Simulation summary

Compound & Space group & System & Functional & Remark & Highest Γ-point phonon frequency [cm⁻¹] & expt. \\
\hline
InP & - & (110) plane strained biaxially by -1% & LDA+SOC & without LO-TO splitting & 310 & unstrained InP (zinc blende (B3), F-43m): highest zone-centre phonon = 306.9 cm⁻¹ (confocal micro-Raman) \\
WCoPt & Imm2 & - & PET-OMat-S (machine-learned potential) & without LO-TO splitting & 211 & - \\
CsRbHCl & R3m, No. 160 & (0001) plane strained biaxially by +1.6% & HSE06 & without LO-TO splitting & 527 & - \\
Mg4Cu3Ga & P4/mmm & - & HSE06 & without LO-TO splitting & 259 & - \\